When CaPt3Sn2 (space group P6/mmm) is calculated with r2SCAN meta-GGA, the 5d orbital population per Pt atom (occupied states) is 9.1, the Pt 5d-band center vs. E_F (occupied states) is -3.67 eV, the 5s orbital population per Sn atom (occupied states) is 1.4, the Sn 5s-band center vs. E_F (occupied states) is -8.57 eV, the 5p orbital population per Sn atom (occupied states) is 2.9 and the Sn 5p-band center vs. E_F (occupied states) is -4.33 eV.

We ran r2SCAN shifted to the HSE06 gap on Rb₃Li₂PdF₉ (space group P3̄m1, no. 164) and found that its direct optical absorption onset E_onset at 1 μm⁻¹ is 4.09 eV, its calculated absorption onset relative to the band gap is 0.28 eV, its direct optical absorption onset E_onset at 10 μm⁻¹ is 4.51 eV, its direct contribution to the absorption coefficient at 589 nm is 0.00 per μm and its limiting efficiency of a 0.5-micrometre-thick solar cell based on the direct absorption spectrum is 0.0 %.

When BaSb₂Te₄ (space group Fdd2, no. 43) is calculated with r2SCAN+rVV10, the 5p orbital population per Ba atom (occupied states) is 6.0, the occupied Ba 5p band center relative to the valence band maximum is -13.22 eV, the 5s orbital population per Sb atom (occupied states) is 1.9, the occupied Sb 5s band center relative to the valence band maximum is -8.62 eV, the 5p orbital population per Sb atom (occupied states) is 2.7 and the 5s orbital population per Te atom (occupied states) is 1.9.

When Nb₄AuGeC₂ (space group P6̄m2, no. 187) is calculated with r2SCAN meta-GGA, the Drude plasma frequency is 3.66 eV, the root-mean-square Fermi velocity is 3.37 ×10⁵ m/s, the resistivity–mean free path product (ρλ) is 14.2 ×10⁻¹⁶ Ω m², the ω_p,min is 2.89 eV, the largest principal plasma frequency is 3.99 eV and the resistivity–mean free path product along the best axis is 12.3 ×10⁻¹⁶ Ω m².

We ran r2SCAN meta-GGA on Sr₂Ag₄Sn₃Sb (space group P4̄m2, no. 115) and found that its mass density is 6.98 g/cm^3.

We ran r2SCAN meta-GGA on Ti2TaMo (space group Immm) and found that its average Bader charge of Ti is 0.88 e, its average Bader charge of Ta is -0.36 e and its average Bader charge of Mo is -1.39 e.

We ran HSE06 hybrid DFT on 2×2×2 charge-density-wave titanium diselenide and found that its calculated VBM–CBM gap is 0.22 eV. In experiments on TiSe2 (P-3c1), the band gap is 0.11 eV (film, 2 layers, 10 K, ARPES).

We ran r2SCAN meta-GGA on Sc₂Si (space group P4/nmm, no. 129) and found that its V/N is 20.3 Å3/atom.

When MgZr₂Al (space group P4/mmm, no. 123) is calculated with r2SCAN meta-GGA, the ε_2^inter(0.5 eV) is 64, the ε_2^inter(0.75 eV) is 47, the ε_2^inter(1 eV) is 27, the ε_2^inter(1.25 eV) is 21, the ε_2^inter(1.5 eV) is 20 and the ε_2^inter(2 eV) is 17.

We ran r2SCAN+rVV10 on C2H3CuO2 (space group P21/m) and found that its electron effective mass along a direction 16° from [101̄] is 0.83 m_0, its electron effective mass along a direction 19° from [101] is 1.3 m_0 and its b-axis electron effective mass is 1.7 m_0.

When Sr₃LaTe₄ (space group Cmmm, no. 65) is calculated with r2SCAN+rVV10, the real part of the dielectric constant at a wavelength of 633 nm is 4.4 and the imaginary part of the dielectric function at 633 nm is 0.58.

When Sc₃MnPt₄ (space group P4/mmm, no. 123) is calculated with r2SCAN meta-GGA, the maximum local spin magnetic moment μ_spin within a sphere is 4.19 Bohr magnetons.